Calculated properties

PET-MAD-S 1.6 (machine-learned potential) gives In$_2$GaAl$_3$Sb$_6$ in Cm (remark: without LO-TO splitting) a highest zone-center phonon of 314 cm⁻¹. PBE gives cadmium gallium selenide in Fmm2 (remark: doubtful: it includes the strain energy of another functional's geometry) an energy relative to the I-4 order of 16.81 meV/atom. In experiments on Cd0.5Zn0.5S0.5Se0.5 (wurtzite, P63mc), the band gap is 2.43 eV (film, 300 K, optical transmission). GW (G0W0 from PBE) predicts that CdZnSeS in Pmm2 ((001) plane strained biaxially by -2%) has a computed smallest direct gap of 1.598 eV. MACE-MPA-0 (machine-learned potential) predicts that InBSb$_2$ in R3m has an elastic constant C44 of 19.14 GPa, a Poisson's ratio (Hill average) of 0.336, a Vickers hardness (empirical estimate) of 2.170 GPa, a longitudinal speed of sound in a polycrystal of 3.152 km/s, a transverse speed of sound in a polycrystal of 1.567 km/s and an elastic Debye temperature of 176.3 K. PBE predicts that VNbN2 in P3m1 (at 6 GPa) has a density of states within about 0.2 eV of the Fermi level of 0.525 states/eV per atom and a mean Fermi velocity of 2.702 10⁵ m/s. Experimentally, unstrained Li3PO4 (Pmn21) has a highest zone-centre phonon of 1093 cm⁻¹ (powder, infrared absorption). PBE predicts that beta-trilithium phosphate ((100) plane strained biaxially by -1.5%) (remark: without LO-TO splitting) has a highest zone-center phonon of 1017 cm⁻¹. PBE gives MnSbO$_3$ in C2/c (nonmagnetic calculation) an energy relative to the ferromagnetic start of 1410 meV per Mn atom. LDA gives MgZnSi$_2$N$_4$ in P2$_1$ (uniaxial [001] strain of -4.5%, laterally clamped) an electron effective mass of 0.38 electron masses. PBEsol predicts that a sheet of germanium monotelluride has a lowest optical phonon at the zone centre (negative if imaginary) of 59.03 cm⁻¹. Experiment gives Mg0.5Zn0.5O (alloy) a band gap of 4.5 eV (film, metastable solid solution). HSE06@PBE predicts that MgZnO2 in P3m1 (-2% biaxial strain in the (0001) plane) has a computed band gap of 3.49 eV. RPBE predicts that GaMn in Pm-3m (remark: not the ground state; doubtful) has a density of states within about 0.4 eV of the Fermi level of 0.847 states/eV per atom. PET-OMat-S (machine-learned potential) gives Ti$_3$NbCo$_8$ in P$\bar{4}$m2 (+1% [110] uniaxial strain) a volume of 12.4 Å³ per atom.